First-principles data

orthorhombic ScZr3B2C4 in Amm2; DFT-LDA (remark: doubtful: it includes the strain energy of another functional's geometry); mixing enthalpy with respect to I4/mmm Sc2BC2 and I4/mmm Zr2BC2 -20.85 meV/atom
NiAs-type platinum monobismuthide in P63/mmc; PET-OMat-S (machine-learned potential); volume per atom 23.6 Å³ per atom [experimental value: volume 22.13 Å³/atom (diffraction)]
CoNiGeSi3 in R3m, (11-20) surface, 5.8 Å film; PET-OMat-S (machine-learned potential); surface energy σ 1.33 J/m^2
MgCdZn2O4 in Amm2, (010) surface, 4.0 Å film; DFT (PBE); electron work function 5.61 eV